DFT results

| Formula | Space group | Case | observed | Functional | Result |
|---|---|---|---|---|---|
| GaIn₄P₅ | R3m | Si_P (site 4 of 5), 20% Si | - | PBEsol | lattice constant a 4.109 angstrom; c 50.67 angstrom; average of the 4 shortest interatomic distances from the doping site 2.508 angstrom; ΔV/V (per-atom volumes) 1.509 % |
| In₃P₂As | P-3m1 | - | - | r2SCAN | lattice constant a 3.921 angstrom; c 9.686 angstrom |
| Ti₃ZrO₈ | Pm | F_O (site 6 of 8), 6.25% F | - | LDA | lattice constant a 6.076 angstrom; b lattice parameter 3.789 angstrom; c 8.978 angstrom; average of the 2 shortest interatomic distances from the doping site 1.929 angstrom; ΔV/V (per-atom volumes) 0.842 % |
| Sn₅Si₇ | Cm | As_Si (site 2 of 7), 7.14% As | - | r2SCAN | lattice constant a 18.09 angstrom; b lattice parameter 4.203 angstrom; c 8.397 angstrom; average of the 4 shortest interatomic distances from the doping site 2.688 angstrom; ΔV/V (per-atom volumes) 0.654 % |
| InAl2N3 | Cmc21 | Ge substituting for In, 1 in 6 | - | PBE | lattice constant a 9.790 angstrom; b lattice parameter 5.636 angstrom; c 5.247 angstrom; average of the 4 shortest interatomic distances from the doping site 1.983 angstrom; ΔV/V (per-atom volumes) -0.770 % |
| orthorhombic RuB₂ | - | - | a = 2.866 Å (powder XRD, on the paper's own axes), density 7.567 g/cm³ (X-ray) | r2SCAN | lattice constant a 2.870 angstrom; b lattice parameter 4.646 angstrom; c 4.040 angstrom; density 7.563 g/cc; mean nearest-neighbour distance 1.932 angstrom; minimum nearest-neighbour distance 1.820 angstrom |
| stishovite (SiO₂) | P4₂/mnm | F_O, under -3.6% of biaxial strain in the (001) plane, 1 in 16 | - | PBE | lattice constant a 4.081 angstrom; c 2.833 angstrom; average of the 3 shortest interatomic distances from the doping site 1.938 angstrom; ΔV/V (per-atom volumes) 3.070 % |
| Ge2Si4C | Cm | Ga substituting for Ge (next to 2 Ge and 2 Si), 25% Ga | - | LDA | lattice constant a 12.25 angstrom; b lattice parameter 3.505 angstrom; c 11.14 angstrom; average of the 4 shortest interatomic distances from the doping site 2.386 angstrom; ΔV/V (per-atom volumes) -0.667 % |